Computed values

r2SCAN+D3(BJ) predicts that CdI2-type magnesium diiodide in P-3m1, #164 has a wavenumber of the lowest-lying optical phonon at the Brillouin zone centre (negative if imaginary) of 66.58 1/cm.

PET-MAD-S 1.6 (machine-learned potential) predicts that cubic zirconium(IV) carbide (remark: without LO-TO splitting) has a highest-frequency Γ mode without LO–TO splitting of 393 1/cm. In the lab, it shows a zone-centre TO phonon of 13 THz, or 434 cm⁻¹ (zone-centre optical mode, TO and LO not distinguished).

vdW-DF gives TlInS3 in R3m (+2% biaxial strain in the (0001) plane) (remark: doubtful: the gap is so narrow that the bands may be crossed or inverted) a calculated lowest direct bandgap of 0.251 eV.

GGA-PBE gives Pt2Si in I4/mmm (at 10 GPa) a cell parameter a of 3.919 angstrom, a c-axis lattice parameter of 5.892 angstrom, a crystal density of 15.35 g/cc, a mean nearest-neighbour distance of 2.451 angstrom, a shortest Pt–neighbor distance in the first coordination shell of 2.451 angstrom and a largest Pt–ligand distance in the first coordination shell of 2.946 angstrom. In experiments on Pt2Si (tetragonal, I4/mmm) at ambient pressure, a = 3.933, c = 5.91 Å. In experiments on Pt2Si (α, ZrH2 type, I4/mmm) at ambient pressure, the density is 15.196 g/cm³ (at 34 at.% Si, X-ray density).

PBEsol+D3 gives MgGa2GeN4 in Pmm2, #25 a B0 of 160 GPa.

optB88-vdW predicts that Ta2Mo in P-3m1, #164 has a calculated bandgap energy of 0.00 eV.

MACE-MPA-0 (machine-learned potential) predicts that LaMnSi2 in Cmcm, #63 (-2% (010) biaxial strain) has a mean atomic volume of 18.6 Å³ per atom. Experimentally, unstrained LaMnSi2 (Cmcm) has a volume of 18.86 Å³/atom (293 K, diffraction).

GGA-PBE predicts that CaMgTi2O6 in Imm2, #44 has an electron effective mass of 0.88 m_e.

HSE06@PBE predicts that KBe2BO3F2 in R32 (at 5 GPa) has a calculated bandgap energy of 9.26 eV. In the lab, KBe2BO3F2 (R32) at ambient pressure shows an optical gap of 8.45 eV (UV absorption edge).

Stillinger-Weber (force field) predicts that wurtzite zinc monoselenide in P6_3mc, #186 (-1.2% (10-10) biaxial strain) (remark: without LO-TO splitting) has a highest-frequency Γ mode without LO–TO splitting of 342 1/cm. As measured, unstrained ZnSe (zinc blende, F-43m) has a highest zone-centre phonon of 205 cm⁻¹ (powder, 300 K, Raman scattering).

GGA-PBE gives Ta2VN3 in P-6 (remark: doubtful: it includes the strain energy of another functional's geometry) an E_f of -1.09 eV atom⁻¹.

GGA-PBE gives AgCu3Au2Sn2 in Amm2, #38 (in the AgCu3Ni2Sn2 lattice) a mean nearest-neighbour distance of 2.706 angstrom and a ⟨d⟩ from the Au site to its 12 NNs of 2.757 angstrom.

rigid-ion Morse (force field) gives CoZnSiO4 in Imma, #74 (+1% (100) biaxial strain) an elastic strain energy of 2.142 meV atom⁻¹ and a direction-averaged in-plane stress σip (positive for tension) of 3.410 GPa.

PBE+D3(BJ) predicts that aurous sulfate (Au2SO4) in Fddd, #70 has a B0 of 42 GPa.

EAM (force field) gives TiTaAl6 in Cmmm, #65 a B0 of 96 GPa.

LDA gives B2AsSb in R3m, #160 a mean atomic volume of 15.7 Å³ per atom.